Calculated properties

## cubic YNbO$_{4}$ (yttrium orthoniobate) [F$\bar{4}$3m, cubic]
r2SCAN results
density: 2.118 g/cm^3
nearest-neighbor distance averaged over all atoms: 1.891 angstrom
lattice parameter along the a axis: 9.169 angstrom
avg. NN distance at the Y site (4 neighbors): 2.127 angstrom
experimental value: YNbO4 (C2/c): density = 5.52 g/cm³

## Ti4PAsBiSb [P2/m]
r2SCAN results
density: 6.782 g/cm^3
nearest-neighbor distance averaged over all atoms: 2.547 angstrom
lattice parameter along the a axis: 6.483 angstrom
b: 3.690 angstrom
cell parameter along the c axis: 6.775 angstrom
interaxial angle β in the conventional cell: 108.4 degrees

## trigonal Cs$_{3}$F$_{2}$I [P$\bar{3}$m1, trigonal]
r2SCAN results
density: 4.442 g/cm^3
nearest-neighbor distance averaged over all atoms: 3.188 angstrom
lattice parameter along the a axis: 4.579 angstrom
cell parameter along the c axis: 11.61 angstrom
avg. NN distance at the I site (6 neighbors): 3.747 angstrom

## tetragonal GeSi$_{4}$C$_{5}$ [I$\bar{4}$, tetragonal]
r2SCAN results
density: 3.828 g/cm^3
nearest-neighbor distance averaged over all atoms: 1.893 angstrom
lattice parameter along the a axis: 6.952 angstrom
cell parameter along the c axis: 4.399 angstrom
avg. NN distance at the Ge site (4 neighbors): 1.974 angstrom

## orthorhombic Mg$_{3}$Hg$_{2}$O$_{5}$ [Immm, orthorhombic]
r2SCAN results
density: 7.837 g/cm^3
lattice parameter along the a axis: 3.136 angstrom
avg. NN distance at the Hg site (6 neighbors): 2.573 angstrom

## orthorhombic K$_{2}$Li$_{2}$TeSe [Pmc2$_{1}$, orthorhombic]
r2SCAN results
density: 3.108 g/cm^3
nearest-neighbor distance averaged over all atoms: 2.920 angstrom
lattice parameter along the a axis: 4.747 angstrom
b: 8.271 angstrom
cell parameter along the c axis: 8.128 angstrom
mean bond length at the Te site for 4-fold coordination: 2.917 angstrom

## monoclinic Ag$_{2}$Al$_{2}$STe$_{2}$Se [C2, monoclinic]
HSE06 results
density: 4.926 g/cm^3
nearest-neighbor distance averaged over all atoms: 2.467 angstrom
lattice parameter along the a axis: 12.73 angstrom
b: 6.297 angstrom
cell parameter along the c axis: 6.036 angstrom
interaxial angle β in the conventional cell: 117.7 degrees

## monoclinic In$_{2}$Ga$_{2}$STe$_{3}$ [Pm, monoclinic]
r2SCAN+D3(BJ) results
density: 5.259 g/cm^3
nearest-neighbor distance averaged over all atoms: 2.577 angstrom
lattice parameter along the a axis: 7.063 angstrom
b: 4.057 angstrom
cell parameter along the c axis: 8.932 angstrom
interaxial angle β in the conventional cell: 104.7 degrees

## monoclinic Zn$_{3}$Ge$_{3}$P$_{3}$SbAs$_{2}$ [Cm, monoclinic]
r2SCAN results
density: 4.835 g/cm^3
nearest-neighbor distance averaged over all atoms: 2.361 angstrom
lattice parameter along the a axis: 6.879 angstrom
b: 11.92 angstrom
cell parameter along the c axis: 6.911 angstrom
interaxial angle β in the conventional cell: 109.3 degrees

## Ga3Al2Sb5 [Imm2]
r2SCAN results
density: 4.976 g/cm^3
nearest-neighbor distance averaged over all atoms: 2.659 angstrom
lattice parameter along the a axis: 4.354 angstrom
b: 21.75 angstrom
cell parameter along the c axis: 6.145 angstrom
avg. NN distance at the Sb site (4 neighbors): 2.664 angstrom

## orthorhombic Ca$_{2}$MgIn$_{3}$Zn$_{4}$ [C222, orthorhombic]
r2SCAN results
density: 5.313 g/cm^3
nearest-neighbor distance averaged over all atoms: 2.728 angstrom
lattice parameter along the a axis: 6.232 angstrom
b: 11.47 angstrom
cell parameter along the c axis: 6.211 angstrom
mean bond length at the Mg site for 8-fold coordination: 2.931 angstrom

## InGaF6 [R-3]
PBEsol results
density: 4.671 g/cm^3
nearest-neighbor distance averaged over all atoms: 1.921 angstrom
lattice parameter along the a axis: 5.166 angstrom
cell parameter along the c axis: 13.78 angstrom
mean bond length at the Ga site for 6-fold coordination: 1.899 angstrom
mean bond length at the In site for 6-fold coordination: 2.075 angstrom

## orthorhombic Ca$_{2}$SnO$_{4}$ (dicalcium stannate) [Pbam, orthorhombic]
r2SCAN results
density: 4.790 g/cm^3
nearest-neighbor distance averaged over all atoms: 2.154 angstrom
lattice parameter along the a axis: 5.745 angstrom
b: 9.713 angstrom
cell parameter along the c axis: 3.266 angstrom
avg. NN distance at the Ca site (6 neighbors): 2.382 angstrom
experimental value: a = 5.75, b = 9.699, c = 3.266 Å (orthorhombic Pb2PtO4-type, powder XRD, on the paper's own axes)

## V2AlC [R3m]
r2SCAN results
density: 4.941 g/cm^3
nearest-neighbor distance averaged over all atoms: 2.186 angstrom
lattice parameter along the a axis: 2.882 angstrom
cell parameter along the c axis: 19.75 angstrom
smallest separation between any vanadium atom and another atom: 2.005 angstrom
experimental value: V2AlC (211 MAX phase, P63/mmc): density = 4.8 g/cm³

## trigonal Ga$_{5}$AlPSb$_{5}$ [P3m1, trigonal]
r2SCAN results
density: 5.111 g/cm^3
nearest-neighbor distance averaged over all atoms: 2.580 angstrom
lattice parameter along the a axis: 4.253 angstrom
cell parameter along the c axis: 21.06 angstrom
avg. NN distance at the Sb site (4 neighbors): 2.638 angstrom

## hexagonal HfTiBS [P6$_{3}$mc, hexagonal]
r2SCAN results
density: 7.656 g/cm^3
nearest-neighbor distance averaged over all atoms: 2.362 angstrom
lattice parameter along the a axis: 3.387 angstrom
cell parameter along the c axis: 11.76 angstrom
avg. NN distance at the B site (6 neighbors): 2.309 angstrom